DFT results

We ran DFT (r2SCAN) on the (110) Ru2AlSi surface (Fm-3m, #225) and found that its E_vac − EF is 4.76 eV.
When ThRu3 (P4/mbm, #127) is calculated with DFT (r2SCAN), the atomic volume is 17.9 Å^3/atom.
When the (311) Hf3Co4Be7Si surface (Fm-3m, #225) is calculated with DFT (r2SCAN), the specific surface energy is 2.41 J/m2.
We ran r2SCAN+U on olivine-type LiFeAsO4 and found that its atomic volume is 11.2 Å^3/atom.
We ran DFT (r2SCAN) on Na2Pb2TeSe2 (R-3m, #166) and found that its shallow-donor binding energy in the hydrogenic effective-mass approximation is 1.0 meV, its donor Bohr radius is 101.8 Å and its static dielectric constant for point-charge screening is 76.4.
When Au3Ti8N6 (R-3m, #166) (NSP calculation) is calculated with DFT (r2SCAN), the formation energy is -1.51 eV atom⁻¹.
We ran DFT (r2SCAN) on Pb2HfO6 (Pbcn, #60) and found that its formation energy is -1.89 eV atom⁻¹.
We ran DFT (r2SCAN) on the (012) Zr2Sn surface (Pnma, #62) and found that its E_vac − EF is 3.69 eV.
When Na3Ti14N18 (P-31m, #162) is calculated with DFT (r2SCAN), the density ρ is 4.51 g/cm³, the formation energy with respect to competing phases is 41 meV/atom and the density of states at the Fermi energy is 0.27 per eV per atom.
We ran DFT (r2SCAN) on Lu2Hf2WSi4 (Pnma, #62) and found that its density ρ is 10.39 g/cm³, its formation energy with respect to competing phases is 2 meV/atom, its E_coh is 6.12 eV atom⁻¹ and its density of states at the Fermi energy is 0.43 per eV per atom.
We ran DFT (r2SCAN) on K3Sr2Ca2Bi3F20 (Cmmm) and found that its formation energy is -3.35 eV atom⁻¹.
Experimentally, Cd(OH)2 (P-3m1) has a bulk modulus of 37.6 GPa (powder, 300 K, X-ray diffraction in a diamond anvil cell). When Cd(OH)2 (P-3m1, #164) is calculated with r2SCAN+D4, the bulk modulus B0 is 53 GPa.
We ran r2SCAN+rVV10 on Mg3VS4 (P-3m1) (remark: the magnetic order is undecided) and found that its largest site-resolved magnetic moment is 2.40 μ_B, its magnetisation μ0M is 0.09 T and its lowest energy among non-FM spin configurations, referenced to FM is -165 meV per magnetic atom.
We ran DFT (r2SCAN) on the (10-10) surface of Ag3Zn (P63/mmc) and found that its E_vac − EF is 4.43 eV.
When the (109) Sr3Al10Si2 surface (I4/mmm, #139) is calculated with DFT (r2SCAN), the E_vac − EF is 3.79 eV.
We ran DFT (r2SCAN) on the (110) Ba2Sr2Hf3Nb4O15 surface (P4/mbm, #127) and found that its specific surface energy is 1.31 J/m2.
When ReN2H (P63mc, #186) is calculated with r2SCAN+rVV10, the density ρ is 10.13 g/cm³, the formation energy with respect to competing phases is 6 meV/atom and the E_coh is 5.26 eV atom⁻¹.
When CsSc2PaS4 (P63/mmc, #194) is calculated with DFT (r2SCAN), the atomic volume is 22.2 Å^3/atom.
We ran r2SCAN+rVV10 on Sc5ZrN4 (P2/m, #10) and found that its density ρ is 4.36 g/cm³, its formation energy with respect to competing phases is 39 meV/atom, its E_coh is 6.40 eV atom⁻¹ and its density of states at the Fermi energy is 0.30 per eV per atom.
We ran DFT (r2SCAN) on Fe4Co5Ge2 (P-4m2) and found that its net magnetic moment μ is 1.73 μB/atom.
When Cr4GeS8 (I-4m2, #119) is calculated with DFT (r2SCAN), the net magnetic moment μ is 0.00 μB/atom.
When Mg2Mn2Ta2O9 (P-3c1, #165) is calculated with hybrid DFT (HSE06), the formation energy is -2.70 eV atom⁻¹.
We ran DFT (r2SCAN) on Zn2GeO4 (R-3, #148) and found that its net magnetic moment μ is 0.00 μB/atom.
We ran DFT (r2SCAN) on La8Sc8SbAsSe12S8Br2 (P1, #1) and found that its bulk modulus B0 is 68 GPa.
When Ca3Hf7C5O3N2 (P4/mmm, #123) is calculated with DFT (r2SCAN), the net magnetic moment μ is 0.00 μB/atom.
We ran DFT (r2SCAN) on BaSrOI2 (C2/m, #12) and found that its net magnetic moment μ is 0.00 μB/atom.
When PbBiTe2 (R-3m, #166) is calculated with r2SCAN+rVV10, the density ρ is 8.38 g/cm³, the formation energy with respect to competing phases is 134 meV/atom, the E_coh is 2.89 eV atom⁻¹ and the density of states at the Fermi energy is 0.56 per eV per atom.
When CuBTe2 (Pna21, #33) is calculated with r2SCAN+rVV10, the density ρ is 6.38 g/cm³ and the E_coh is 3.73 eV atom⁻¹.
When perovskite BaZrS3 (Pnma) is calculated with DFT (r2SCAN), the ε_elec from r2SCAN is 8.26.
When NaInZrTeSe6 (C2, #5) is calculated with r2SCAN+rVV10, the atomic volume is 27.5 Å^3/atom.
We ran r2SCAN+rVV10 on the (3-2-12) KSr7Bi3Te3 surface (R3, #146) (remark: may be polar) and found that its specific surface energy is 0.65 J/m2.
We ran DFT (r2SCAN) on La11ScZn12Si12 (R32, #155) and found that its modulus of elasticity in shear is 60 GPa and its modulus of elasticity is 144 GPa.